At the optB86b-vdW level, Mo1 Te6 Ti1 V1 (Cm) (remark: doubtful: it includes the strain energy of another functional's geometry) shows a formation enthalpy of -0.38 eV atom⁻¹.
At the MS1 level, Au3 Nb1 S1 Se2 Te1 (Cm) shows a calculated E$_{gap}$ of 0.69 eV.
At the MACE-MPA-0 (machine-learned potential) level, Ir1 Ti1 (Cmmm) (-0.75% (001) biaxial strain) shows a wavenumber of the lowest-lying optical phonon at the Brillouin zone centre (negative if imaginary) of 83.44 1/cm.
According to r2SCAN, MgMn3SeSTe2 (Pm) (remark: not the ground state) has a D$_{calc}$ of 4.106 g/cm³, a mean nearest-neighbour distance of 2.561 Å, a length of lattice vector a of 7.416 Å, a b lattice parameter of 4.319 Å, a c-axis length of 7.420 Å and a conventional-cell β of 109.1 degrees.
At the r2SCAN+D3(BJ) level, Bi2ZrO5 (Cmc21) shows a mean high-frequency relative permittivity of 4.784 and a n$_∞$ (orientational average) of 2.187.
According to LAK, Si3C2Ge (Imm2) (remark: doubtful: it includes the strain energy of another functional's geometry) has a formation enthalpy of 0.19 eV atom⁻¹.
At the rev-vdW-DF2 level, Ge4 Hf3 Nb1 Ta4 (Amm2) (remark: doubtful: it includes the strain energy of another functional's geometry) shows a mixing enthalpy with respect to I4/mmm HfTaGe and I4/mmm NbTaGe of -10.62 meV/atom.
According to PBEsol, Cd2 Mg1 S2 Se1 (Imm2) has an incompressibility of 57 GPa.
When Li1 Sb1 Sr1 (Pnma) is measured, the volume is 27.29 Å³/atom (diffraction). According to LDA, Li1 Sb1 Sr1 (P6$_3$/mmc) has an average volume per atom of 26.0 Å³/atom.
At the PBEsol+DMFT level, hexagonal molybdenum(IV) telluride shows a largest long-lived d-shell local moment in the paramagnetic state of 0.061 μB and a maximum instantaneous local moment of a d shell of 1.785 μB.
At the HSE06 level, LaTaO$_4$ (lanthanum orthotantalate) (Cmc2$_1$) (-1.5% (100) biaxial strain) shows a calculated smallest direct gap of 4.922 eV, an elastic strain energy of 4.430 meV/atom and a half-trace of the in-plane stress tensor (compression negative) of -3.515 GPa.
According to PET-MAD-S 1.6+D3(BJ) (machine-learned potential), S1 Se3 Sn1 Zr1 (P3m1) (at a pressure of 1 GPa) (remark: without LO-TO splitting) has a maximum zone-center phonon frequency (no LO-TO splitting) of 306 1/cm.